Simulation summary

crystal & symmetry & system & experimental value & functional & remark & result \\
\hline
KVO3 (potassium metavanadate) & Pma2, #28 & - & KVO3 (Pbcm): size of the birefringence 0.142, refractive index 1.901 (at 589 nm, greatest principal value) & r²SCAN, of the electrons alone, at long wavelengths & - & birefringence 0.135; refractive index 1.746 \\
SrAlTh2TaO9 & P2_1, #4 & - & - & r²SCAN & - & calculated band gap Eg 4.5 eV \\
Li2Cu5Zn5 & P3m1, #156 & - & - & r²SCAN & - & energy width of the hyperbolic regime 0.00 eV; chroma in the L*a*b* color space 40; lightness index L* 95; a* -12; CIE b* 38; smallest eigenvalue of the plasma frequency tensor 6.78 eV \\
CdSbP & P41212 & temperature: 600, bands: hse06, carriers: electrons, doping: 19 & - & strained cells' levels (r²SCAN, without spin-orbit coupling) & - & electron deformation potential 1.1 eV \\
KZnN & P6_3/mmc, #194 & (11-22) face & - & r²SCAN & - & VBM depth below vacuum 1.5 eV \\
Pb3GeTe3S & R3m, #160 & temperature: 300, bands: hse06, carriers: holes, doping: 19 & - & perturbation theory (r²SCAN) & - & high-frequency dielectric constant ε∞ used in the AMSET calculation 17.3 \\
ScAs (scandium arsenide) & P6_3/mmc, #194 & (10-10) face & - & r²SCAN & - & γ_surf 0.7 J m⁻² \\
beta-SrCN2 & R-3m & - & volume 17.12 Å³/atom (293 K, diffraction) & r²SCANh & - & cell volume per atom 17 Å^3/atom \\
Cr2SnO4 & R-3m, #166 & - & - & r²SCAN+U & - & largest atomic magnetic moment 2.48 Bohr magnetons; μ_0M_s 0.00 T; magnetic energy difference ΔE = E_other − EFM (lowest-energy other order) -32 meV per magnetic atom \\
Ag3Au3Ge10P12 & R3m, #160 & (40-41) face & - & r²SCAN+rVV10 & may be polar & γ_surf 1.0 J m⁻² \\
ZnAs2 & Pna21 & - & - & r²SCANh & without LO-TO splitting & maximum zone-center phonon frequency (no LO-TO splitting) 277 cm^-1 \\
ordered Ga0.2Al0.8P & R3m, #160 & - & - & HSE & - & calculated band gap Eg 2.2 eV \\
CoNi4Zn2Si8 & R-3m, #166 & - & - & GGA-PBEsol & - & magnetic moment 0.0 μ_B/atom \\
CuAuWTe4 & I222, #23 & temperature: 600, bands: hse06, doping: 19 & - & Boltzmann transport at a constant relaxation time (r²SCAN's bands fitted to HSE06's, with spin-orbit coupling) & - & Seebeck coefficient at 600 K and an electron concentration of 10¹⁹ cm⁻³ in the constant relaxation time approximation -514 μV/K; conductivity effective mass m*c for 10¹⁹ cm⁻³ n-type doping at 600 K 2.12 m₀; n-type complexity factor Nv*K* at 600 K and n = 10¹⁹ cm⁻³ 1.5; (S²σ)_max for electron doping (CRTA, τ = 10 fs, T = 600 K) 23.2 μW/(cm K²); maximum n-type power factor along the best axis at 600 K (τ = 10 fs) 31.7 μW/(cm K²); thermoelectric power factor (PF) anisotropy ratio, best/worst axis, with electron doping optimized for the best axis (T = 600 K) 2.9 \\
gamma-indium(III) selenide & P6_1, #169 & temperature: 300 & In2Se3 (α): thermal conductivity 1.05 W/(m K) (300 K) & Boltzmann equation in PBEsol & - & PBEsol-BTE ⟨κ_lat⟩ at room temperature 1.05 W/(m K); smallest principal value of the PBEsol BTE lattice thermal conductivity tensor at room temperature 1.04 W/(m K); ratio of κph in the most conductive direction to that in the least conductive (300 K, Boltzmann equation, PBEsol) 1.01; phonon ⟨Γ/ω⟩ at room temperature (PBEsol, BTE) 2.90 %; ratio of off-diagonal to total phonon thermal conductivity at room temperature in a PBEsol BTE calculation 14.00 % \\
BeSiP2 & I-42d & (110) surface & - & r²SCAN & - & VBM depth below vacuum 5.8 eV \\